Simulation summary

With DFT-r2SCAN, we obtain for IrRhSi2 [No. 31] (superlattice with 2/2 periodicity) a theoretical energy band gap of 0.00 eV.

With TPSS, we obtain for MgTaPtAu [No. 99] (superlattice with 3/3 periodicity) a volume of 16.7 Å3/atom.

Calculations on NaCuZrS3 [No. 63] with DFT-PBEsol (remark: doubtful) yield an average electron effective mass of 0.54 mₑ.

With PBEsol+DMFT, we obtain for Rh4Co2Al3Pt3 [No. 65] (superlattice with 2/2 periodicity) a largest local d moment surviving at long times in the paramagnet of 1.644 μ_B, a maximum instantaneous local moment of a d shell of 1.961 μ_B and a mass enhancement m*/m of 1.903.

Calculations on Ba2Co3Rh3Pb4 [P6/mmm] (1 + 1 superlattice) with PET-OMat-S (machine-learned potential) yield a heat of formation of 0.08 eV atom⁻¹.

Calculations on NiPtCu6 [P4/nmm] (2 + 2 superlattice) with DFT-r2SCAN yield a heat of formation of -0.06 eV atom⁻¹.

With HSEsol, we obtain for CdHgMg4S2Te3Se [No. 8] (superlattice with 2/2 periodicity) a theoretical energy band gap of 1.34 eV.

Calculations on In8TeSeS2 [No. 25] (superlattice with 2/2 periodicity) with DFT-HSE06 yield a theoretical energy band gap of 0.00 eV.

Calculations on CuInSeS [No. 81] (superlattice with 2/2 periodicity) with r2SCAN0 yield a theoretical energy band gap of 1.77 eV. Experiment gives CuInSeS (alloy, I-42d) a band gap of 1.2 eV.

With rSCAN, we obtain for Ti2WAl2Ga [C2/m] a density of states N(E) averaged over approximately E_F ± 0.4 eV of 0.635 states/eV per atom.

Calculations on a 2D slab of InSb2Se with DFT (LDA) yield a heat of formation of -0.09 eV atom⁻¹.

Calculations on CoInSn [P4/nbm] (2 + 2 superlattice) with DFT-r2SCAN yield a theoretical energy band gap of 0.00 eV.

Calculations on Mo3Rh [No. 223] with DFT (LDA) yield a density of states N(E) averaged over approximately E_F ± 0.4 eV of 1.184 states/eV per atom.

With DFT-PBEsol, we obtain for CoPtNi [No. 187] a unit-cell edge length a of 4.043 angstrom, a c lattice constant of 2.586 angstrom, a crystallographic density D_x of 14.19 g/cm^3, an average nearest-neighbor distance of 2.418 angstrom and an average distance from Co to its 11 nearest neighbors of 2.562 angstrom.

With TASK, we obtain for YZnAsO [No. 129] a median energy of optical excitations of 5.285 eV.

Calculations on Sc3BiS2 [No. 71] with DFT-PBEsol yield a density of states N(E) averaged over approximately E_F ± 0.4 eV of 0.520 states/eV per atom.

With BLYP+U, we obtain for scheelite-type BaMoO4 [I41/a] (remark: doubtful) a directional harmonic mean hole mass ⟨1/m_h*⟩⁻¹ of 3.513 mₑ.

Calculations on Rh3Co [No. 221] with DFT-PBEsol yield a unit-cell edge length a of 3.722 angstrom, a crystallographic density D_x of 11.84 g/cm^3, an average nearest-neighbor distance of 2.632 angstrom and an average distance from Co to its 12 nearest neighbors of 2.632 angstrom.

Calculations on BaPb2 [No. 164] with PET-OMAD-S (machine-learned potential) yield a volume of 36.5 Å3/atom.

Calculations on RuSb [No. 62] with DFT-r2SCAN yield a unit-cell edge length a of 5.876 angstrom, a unit cell dimension b of 3.821 angstrom, a c lattice constant of 6.593 angstrom, a crystallographic density D_x of 10.00 g/cm^3, an average nearest-neighbor distance of 2.620 angstrom and an average distance from Sb to its 6 nearest neighbors of 2.676 angstrom. In experiments on it, a = 5.961, b = 3.702, c = 6.58 Å (diffraction, on the paper's own axes).

Calculations on NiAuCuIn [No. 131] with DFT-r2SCAN yield a volume of 14.8 Å3/atom.

Calculations on rutile niobium dioxide with DFT (LDA) yield a volume of 11.5 Å3/atom. In experiments on NbO2 (I41/a), the volume is 11.68 Å³/atom (diffraction).

With DFT-HSE06, we obtain for cubic antiperovskite Ca3GeO [Pm-3m] a heat of formation of -1.61 eV atom⁻¹.

Calculations on Mo2NiPt [Pmm2] (3 + 3 superlattice) with SevenNet-0 (machine-learned potential) yield a heat of formation of -0.23 eV atom⁻¹.